DFT results

Calculations on rhombohedral Ca2Co3Cu (No. 166) (on the lattice of Ca2Co3Au) with MACE-MPA-0 (machine-learned potential) (remark: without LO-TO splitting) yield a highest optical phonon frequency at Γ of 189 cm-1.
Calculations on tetragonal YTiN (No. 129) with MACE-MPA-0 (machine-learned potential) (remark: without LO-TO splitting) yield a highest optical phonon frequency at Γ of 483 cm-1.
With GGA-PBEsol, we obtain for trigonal V2Fe (No. 164) (remark: without LO-TO splitting) a highest optical phonon frequency at Γ of 317 cm-1.
With BEEF-vdW, we obtain for SrAgO2 (P4/mmm) (-0.8% uniaxial strain along [001]) (remark: without LO-TO splitting) a highest optical phonon frequency at Γ of 510 cm-1.
Calculations on β-tin (No. 141) (-1% uniaxial strain along [001]) with r²SCAN (remark: without LO-TO splitting) yield a highest optical phonon frequency at Γ of 125 cm-1. In the lab, unstrained Sn (β-Sn, I41/amd) shows a highest zone-centre phonon of 132.5 cm⁻¹ (Γ5 mode, neutron scattering).
With GGA-PBEsol, we obtain for tetragonal ordered Sr0.5Ca0.5ZnCl4 (No. 82) (+1.8% shear strain between [001] and [110]) (remark: without LO-TO splitting) a highest optical phonon frequency at Γ of 290 cm-1.
Calculations on cubic InNbCu4 (No. 216) with MACE-MPA-0 (machine-learned potential) (remark: without LO-TO splitting) yield a highest optical phonon frequency at Γ of 291 cm-1.
Calculations on tetragonal SrCa2Zn (No. 99) with HSE06 (remark: without LO-TO splitting) yield a highest optical phonon frequency at Γ of 148 cm-1.
With GGA-PBEsol, we obtain for cubic CaMgAgY (No. 216) (+2.4% uniaxial strain along [110]) (remark: without LO-TO splitting) a highest optical phonon frequency at Γ of 231 cm-1.
Calculations on orthorhombic IrPdGeSi (No. 31) with GGA-PBEsol (remark: without LO-TO splitting) yield a highest optical phonon frequency at Γ of 400 cm-1.
With r²SCAN, we obtain for InCu2Sn4 (R-3m) (+2% biaxial strain in the (11-20) plane, other dimensions held) (remark: without LO-TO splitting) a highest optical phonon frequency at Γ of 144 cm-1.
Calculations on hexagonal Sc3RhIn3Si2 (No. 189) with GGA-PBEsol (remark: without LO-TO splitting) yield a highest optical phonon frequency at Γ of 324 cm-1.
Calculations on monoclinic Nb2O5 (niobium(V) oxide) (No. 12) with r²SCAN (remark: without LO-TO splitting) yield a highest optical phonon frequency at Γ of 968 cm-1. As measured, it has a highest zone-centre phonon of 995 cm⁻¹ (N, 298 K).
With HSE06, we obtain for high-temperature tetragonal niobium oxyphosphate (+1.6% biaxial strain in the (100) plane) (remark: without LO-TO splitting) a highest optical phonon frequency at Γ of 1177 cm-1.
Calculations on orthorhombic Mo3Ru4Al (No. 65) with SevenNet-0 (machine-learned potential) (remark: without LO-TO splitting) yield a highest optical phonon frequency at Γ of 296 cm-1.
With GGA-PBEsol, we obtain for tetragonal Rh2ZnAl (No. 123) (remark: without LO-TO splitting) a highest optical phonon frequency at Γ of 349 cm-1.
With GGA-PBEsol, we obtain for cubic YScInGa (No. 216) (remark: without LO-TO splitting) a highest optical phonon frequency at Γ of 181 cm-1.
With SevenNet-0 (machine-learned potential), we obtain for tetragonal RbVSe2 (No. 119) (remark: without LO-TO splitting) a highest optical phonon frequency at Γ of 215 cm-1.
With GGA-PBEsol, we obtain for tetragonal VIrGa (No. 107) (remark: without LO-TO splitting) a highest optical phonon frequency at Γ of 308 cm-1.
With HISS, we obtain for hexagonal In2C (No. 194) (remark: without LO-TO splitting) a highest optical phonon frequency at Γ of 510 cm-1.
Calculations on trigonal Mg2CdO3 (No. 164) (at 2 GPa) with GGA-PBEsol (remark: without LO-TO splitting) yield a highest optical phonon frequency at Γ of 584 cm-1.
Calculations on tetragonal ScBiO2I2 (No. 99) with SevenNet-l3i5+D3(BJ) (machine-learned potential) (remark: without LO-TO splitting) yield a highest optical phonon frequency at Γ of 489 cm-1.
Calculations on cinnabar-phase cadmium telluride (+0.5% uniaxial strain along [1-100]) with HSE06 (remark: without LO-TO splitting) yield a highest optical phonon frequency at Γ of 161 cm-1. In experiments on unstrained CdTe (F-43m), the highest zone-centre phonon is 141 cm⁻¹ (Raman scattering).
Calculations on orthorhombic CuS (copper monosulfide) (No. 59) with rVV10 (remark: without LO-TO splitting) yield a highest optical phonon frequency at Γ of 275 cm-1. In the lab, CuS (hexagonal, P63/mmc) shows a highest zone-centre phonon of 474 cm⁻¹ (film, Raman spectroscopy).